{"compound": "monoclinic RhMnLi2O6", "space_group": "C2", "method": "DFT (r2SCAN)", "atomic volume [A^3/atom]": 10.2}
{"compound": "hexagonal Ga5PdSc3", "space_group": "P-62m", "method": "DFT (r2SCAN)", "atomic volume [A^3/atom]": 17.4}
{"compound": "orthorhombic lithium orthogermanate", "space_group": "Cmcm", "method": "DFT (r2SCAN)", "atomic volume [A^3/atom]": 9.5, "expt.": "volume = 9.60 Å³/atom (diffraction)"}
{"compound": "orthorhombic PuCuFrS3", "space_group": "Cmcm", "method": "r²SCAN+rVV10", "atomic volume [A^3/atom]": 26.5}
{"compound": "Cs3RbK2F6", "space_group": "C2/m", "method": "DFT (r2SCAN)", "atomic volume [A^3/atom]": 23.4}
{"compound": "Y2MnNi4P3", "space_group": "P-4m2", "method": "DFT (r2SCAN)", "atomic volume [A^3/atom]": 14.4}
{"compound": "YPd3AuB", "space_group": "P6/mmm", "method": "DFT (r2SCAN)", "atomic volume [A^3/atom]": 16.3}
{"compound": "Sr2CePtO6", "space_group": "C2/m", "method": "DFT (r2SCAN)", "atomic volume [A^3/atom]": 14.2}